r²SCAN gives cubic Laves phase LuAl2 (Fd-3m) a ρ of 6.645 g cm⁻³, a mean nearest-neighbour distance of 2.881 Å, an a-axis lattice constant of 7.706 Å and an average distance from the Lu site to its 16 nearest neighbors of 3.230 Å. In the lab, LuAl2 (Fd-3m) shows a density of 6.552 g/cm³ (X-ray density) and a = 7.742 Å (powder XRD).
GGA-PBE predicts that Cu₂ScAlO₄ (No. 10) has a ρ of 4.679 g cm⁻³, a mean nearest-neighbour distance of 1.897 Å, an a-axis lattice constant of 5.348 Å, a cell length b of 3.065 Å, a lattice parameter c of 5.975 Å and a lattice angle β of the conventional cell of 107.7 deg.
GGA-PBEsol predicts that sudburyite (palladium antimonide) (No. 194) has a ρ of 9.406 g cm⁻³, a mean nearest-neighbour distance of 2.740 Å, an a-axis lattice constant of 4.087 Å, a lattice parameter c of 5.568 Å and an average distance from the Pd site to its 8 nearest neighbors of 2.751 Å. Experimentally, it has a density of 9.37 g/cm³ (sudburyite) and a = 4.078, c = 5.592 Å (B8_1 (NiAs type)).
GGA-PBE predicts that CSi₆ (No. 160) has a ρ of 2.450 g cm⁻³, a mean nearest-neighbour distance of 2.172 Å, an a-axis lattice constant of 3.656 Å, a lattice parameter c of 63.42 Å and an average distance from the C site to its 4 nearest neighbors of 2.113 Å.